DFT results

We ran OFR2 on Ti in No. 66 and found that its calculated E_gap is 0.00 eV. In the lab, Ti (P63/mmc) shows a band gap of 0 eV (a metal, no gap).
When ZnNi₅ in No. 155 is calculated with HSE06 hybrid DFT (remark: doubtful: the run may have ended in a false, metastable or unconverged electronic or spin state), the DOS within ~0.2 eV of E_F is 0.433 states/eV per atom, the near-E_F spin polarization is -42.37 % and the max. atomic spin moment m_s is 0.868 Bohr magnetons.